At the PBE0 level, Al2PAs [R3m] (+3.6% biaxial strain in the (0001) plane) shows a calculated smallest direct gap of 2.916 eV. At the DFT (PBE) level, EuCo₂As₂ [I4/mmm, no. 139] shows a density of 8.231 g/cm3, a mean distance to the closest neighbouring atom of 2.505 Å, a lattice constant a of 4.022 Å, a unit cell dimension c of 10.47 Å and a ⟨dNN⟩ (Co site, 4-fold coordination) of 2.335 Å. Experiment gives it a = 3.929, c = 11.512 Å (ThCr2Si2 type, single crystal, 293 K, single-crystal X-ray diffraction). At the PET-OMAD-S+D3(BJ) (machine-learned potential) level, Ga₂AlAs₂Sb [Cm, no. 8] shows a Voigt–Reuss–Hill shear modulus of 35.17 GPa, a polycrystalline Young's modulus (Hill) of 89.24 GPa, a ν_VRH of 0.269, an empirically predicted hardness HV of 5.311 GPa, a longitudinal wave speed cL in a polycrystal of 4.675 km/s and a transverse elastic wave velocity in the polycrystal of 2.629 km/s. According to hybrid DFT (HSE06), SnCdSeTe [P4mm, no. 99] has a calculated band gap of 0.0 eV. At the revPBE+D3 level, Sb₂Te₃ [R3̄m, no. 166] (remark: doubtful: the gap is so narrow that the bands may be crossed or inverted) shows a calculated band gap of 0.1 eV. Experiment gives it a band gap of 0.3 eV (tetradymite, 298 K). At the PBE+SOC level, Ni₂In₃ [P3̄m1, no. 164] shows an electronic density of states near the Fermi level (within about 0.2 eV) of 0.329 states/eV per atom. At the MACE-MPA-0 (machine-learned potential) level, PbNb2O6 [R3] shows an E_form of -2.5 eV/atom. According to DFT (PBEsol), ZrNb₅CN₅ [P4mm, no. 99] (uniaxial strain ε = +1.6% along [001]) has an electronic density of states near the Fermi level (within about 0.4 eV) of 0.442 states/eV per atom and a σ_uniaxial (tensile > 0) of 4.783 GPa. At the PBE+D3(BJ) level, InSbS₄ [Cmmm, no. 65] (P = 4 GPa) (remark: doubtful) shows an electronic density of states near the Fermi level (within about 0.2 eV) of 0.201 states/eV per atom. According to DFT-LDA, Sc₃AlB₂N₆ [Cm, no. 8] has a calculated smallest direct gap of 1.676 eV. According to MACE-MPA-0 (machine-learned potential), GePb7C7Sn [P3m1] has an elastic stiffness coefficient c44 of 5.12 GPa and a ν_VRH of 0.392. According to DFT (PBEsol), LaPd₂In [P6₃/mmc, no. 194] (P = 2 GPa) has an atomic volume of 21 Å³ per atom. Measurements on LaPd2In (P63/mmc) at ambient pressure find a volume of 21.84 Å³/atom (293 K, diffraction).